DFT results

According to GGA-PBE, rock-salt MgS has a volume of 17.8 Å³ per atom. In experiments on it, the volume is 17.61 Å³/atom (diffraction). At the GGA-PBEsol level, K2MgH4 (space group I4/mmm, #139) ((001) in-plane biaxial strain of +3.6%) shows a volume of 16.1 Å³ per atom. When unstrained K2MgH4 (I4/mmm) is measured, the volume is 15.82 Å³/atom (diffraction). According to PET-OMAD-S (machine-learned potential), Li2SnWO6 (space group P4/m, #83) has a volume of 11.3 Å³ per atom. According to GGA-PBE, SiO2 (space group P6222) (at 10 GPa) has a volume of 13.2 Å³ per atom. Experimentally, SiO2 (P6222) at ambient pressure has a volume of 13.23 Å³/atom (diffraction). At the WC level, rutile (TiO2) shows a volume of 10.4 Å³ per atom. Experimentally, it has a volume of 10.40 Å³/atom (diffraction). At the GFN1-xTB (tight binding) level, TaW3S8 (space group Pmm2, #25) ((010) in-plane biaxial strain of -1%) shows a volume of 16.6 Å³ per atom. According to PET-OMAD-S (machine-learned potential), WTiO4 (space group Cmmm, #65) ([100] axis strained uniaxially by +4.5%) has a volume of 11.0 Å³ per atom. According to GGA-PBEsol, Mn3PtPdNi (space group Pmm2) (remark: not the ground state) has a volume of 13.7 Å³ per atom.